LiNi2B2 in I41/amd by r²SCAN -> density 5.17 g/cm³, energy above the lowest-energy combination of other phases 177 meV per atom, cohesive energy Ec 4.81 eV atom⁻¹, density of states at the Fermi level 0.33 per eV per atom
CaAu2Ge2 in #139, compare: mixture by RPBE against the same mixture -> ΔE_RPBE vs. competing-phase mixture 28 meV per atom
Ba4Hf3PoO12 in I4/m by HSE06 -> volume per atom 15 Å^3/atom
Ti2BeAlB in Amm2 by r²SCAN -> density 3.88 g/cm³, cohesive energy Ec 5.16 eV atom⁻¹, density of states at the Fermi level 0.37 per eV per atom
Rb2CdZnP2 in #25 by r²SCAN -> density 4.03 g/cm³, energy above the lowest-energy combination of other phases 15 meV per atom, cohesive energy Ec 2.29 eV atom⁻¹
CuAuI2 in I-42d by r²SCAN -> r2SCAN high-frequency relative permittivity 7.33
LiRhIn2 in #225 by GGA-PBEsol -> logarithmic average phonon frequency ω_log 11.7 meV, λ⟨ω²⟩ 93 meV², thermodynamic critical field μ₀H_c(T = 0 K) 0 mT
MgSnSe2 in R-3m by r2SCAN+rVV10 -> density 5.23 g/cm³, energy above the lowest-energy combination of other phases 82 meV per atom, cohesive energy Ec 3.57 eV atom⁻¹
La3Pt4Zn4 in Immm by r²SCAN -> clean-limit coherence length (r2SCAN) 975 nm, clean-limit London penetration depth (r2SCAN) 65 nm, r2SCAN-calculated λ × mean-squared phonon energy 58 meV², logarithmic moment ω_log of the Eliashberg spectral function at the r2SCAN level 8.7 meV
CsRb(N3)2 in #127 by HSE06 -> theoretical minimum direct energy gap 5.26 eV, theoretical band gap in the presence of spin-orbit coupling 5.26 eV
YCuTe2 in P3m1 by r2SCAN+rVV10 -> density 6.10 g/cm³, energy above the lowest-energy combination of other phases 29 meV per atom, cohesive energy Ec 4.42 eV atom⁻¹
LiInAlP2 in #166 by r²SCAN -> magnetization M 0.0 μB per atom
Co2FeAl in #225 by r²SCAN -> maximum local magnetic moment 2.93 Bohr magnetons, magnetisation μ0M 1.29 T, absolute value of the spin polarization at EF 64 % [expt.: saturation magnetisation = 1.23 T (bulk); CoFe0.5Al0.5 (Pm-3m): ordered moment = 2.68 μB (film, 10 nm, for Fe, 300 K, XMCD sum rules)]
LaIrAlSi in #63 by r²SCAN -> volume per atom 20 Å^3/atom
LiCeNSe in P4/nmm by r2SCAN+D4 -> volume per atom 18 Å^3/atom
barium perrhenate (BaRe2O8) in #12 by r²SCAN -> formation energy -2.2 eV atom⁻¹